Benchmark for C10H11NTe (P-1)

Volume. Experiment gives 11.24 Å³/atom (294 K, diffraction). Calculations give 10.42 Å³/atom with r²SCAN+D3(BJ), 10.38 Å³/atom with r²SCAN+rVV10, 10.42 Å³/atom with rVV10 and 10.54 Å³/atom with r²SCAN+D4+SOC.